BEEF-vdW predicts that Ba₂PtCu in R3m has an E_f of -0.50 eV per atom. r²SCAN-L gives Sn2Ge13Si in P3m1 (remark: doubtful: it includes the strain energy of another functional's geometry) an E_f of 0.05 eV per atom. DFT (PBEsol) predicts that CuSiNS in R3m has an E_f of 0.48 eV per atom. DFT (PBEsol) gives Li₂MgI₄ in Cmmm an E_f of -1.34 eV per atom. BEEF-vdW gives Pt₂AgCu₄ in R3m (remark: doubtful: it includes the strain energy of another functional's geometry) an E_f of -0.03 eV per atom. r2SCAN meta-GGA predicts that InGaMgO₄ in R3m has an E_f of -2.29 eV per atom. GAM gives Cd₆Zn₂Se₅Te₃ in P3m1 an E_f of -0.45 eV per atom. DFT (PBEsol) predicts that NaBiPb₂O₆ in P4mm has an E_f of -1.03 eV per atom. DFT (PBEsol) predicts that CoAgAu₅ in R3m (spins ferromagnetic) has an E_f of 0.08 eV per atom. PET-OMat-S (machine-learned potential) gives Al₄B₃P₇ in Imm2 an E_f of -0.34 eV per atom. HSE06 hybrid DFT predicts that Zn₂Al₃ in P-3m1 has an E_f of 0.18 eV per atom. DFT (PBEsol) predicts that Ag₂Al₂S₂TeSe in P1 (P1 order with 58% unlike pairs) has an E_f of -0.51 eV per atom. DFT (PBEsol) predicts that cubic NaTaO3 in Pm-3m has an E_f of -2.71 eV per atom. When NaTaO3 (orthorhombic perovskite, Pnma) is measured, the formation enthalpy is -1378 kJ/mol (powder, 298 K, oxide melt solution calorimetry with thermochemical cycle). DFT (PBEsol) predicts that Cd₄N₂Se in Cmcm has an E_f of 0.27 eV per atom. r2SCAN meta-GGA predicts that TiCo₄Cu in F-43m (remark: doubtful) has an E_f of -0.09 eV per atom. MACE-MPA-0 (machine-learned potential) gives GeSb₄Se₇ in P-3m1 (remark: doubtful: it includes the strain energy of another functional's geometry) an E_f of -0.25 eV per atom. mBEEF gives HfZrTaNbSn₂ in Aem2 (remark: doubtful: it includes the strain energy of another functional's geometry) an E_f of -0.38 eV per atom. optPBE-vdW gives Pt4Ni3Sn in I4/mmm (spins ferromagnetic) (remark: doubtful: it includes the strain energy of another functional's geometry) an E_f of -0.16 eV per atom. DFT (PBEsol) gives LaNi in P6₃/mmc an E_f of -0.24 eV per atom. As measured, LaNi (CrB type, Cmcm) has a formation enthalpy of -49.6 kJ/mol. DFT (PBEsol) predicts that Ca3Au2AgIn3 in P-62m has an E_f of -0.60 eV per atom. PET-MAD-S 1.6 (machine-learned potential) gives CdBeTiSe₄ in I-4 an E_f of -0.91 eV per atom. SG4 predicts that InAl₃P₂Sb₂ in Cmm2 has an E_f of -0.15 eV per atom. r²SCAN+SOC predicts that MgZnLa₂In₂ in Cmcm has an E_f of -0.43 eV per atom. rev-vdW-DF2 predicts that Zr₂S₃Se in Pm has an E_f of -1.62 eV per atom.